Ir2S3 (Pbcn): theory against experiment

### Cohesive energy
| source | value | notes |
|---|---|---|
| diffusion Monte Carlo, on the r²SCAN structure | 4.89 eV/atom | calculated |
| RPA, on the r²SCAN structure | 4.98 eV/atom | calculated |
| r²SCAN+rVV10 | 5.4 eV/atom | calculated |
| r²SCAN | 5.13 eV/atom | calculated |
| lab | 5.06 eV per atom | - |

### Density
| source | value | notes |
|---|---|---|
| r²SCAN+rVV10 | 10.19 g/cm³ | calculated |
| GGA-PBEsol | 10.33 g/cm³ | calculated |
| r²SCAN | 10.1 g/cm³ | calculated |
| lab | 10.2 g/cm³ | orthorhombic, 298 K |

### Formation energy
| source | value | notes |
|---|---|---|
| GGA-PBEsol | -0.481 eV/atom | calculated |
| vdW-DF3-opt2 | -0.449 eV/atom | calculated |
| r²SCAN-L | -0.458 eV/atom | calculated |
| LDA | -0.527 eV/atom | calculated |
| r²SCAN | -0.505 eV/atom | calculated |
| GGA-PBE | -0.372 eV/atom | calculated |
| PET-OMATPES (a learned potential that was trained on r²SCAN), at its own relaxed structure and not DFT's | -0.486 eV/atom | calculated |
| OFR2 | -0.448 eV/atom | calculated |
| r²SCAN, corrected for spin-orbit coupling | -0.5 eV/atom | calculated |
| r²SCAN+rVV10 | -0.517 eV/atom | calculated |
| revTPSS | -0.283 eV/atom | calculated |
| PBE0 | -0.603 eV/atom | calculated |
| HSE | -0.579 eV/atom | calculated |
| HSEsol | -0.648 eV/atom | calculated |
| lab | -234 kJ/mol, or -0.485 eV/atom | formation enthalpy |
| lab | -240 kJ/mol, or -0.49 eV/atom | formation enthalpy, 298 K, thermochemical tables |
| lab | -244.5 kJ/mol, or -0.5068 eV/atom | formation enthalpy, 298 K |
| lab | -56 kcal/mol, or -0.486 eV/atom | formation enthalpy, 298 K |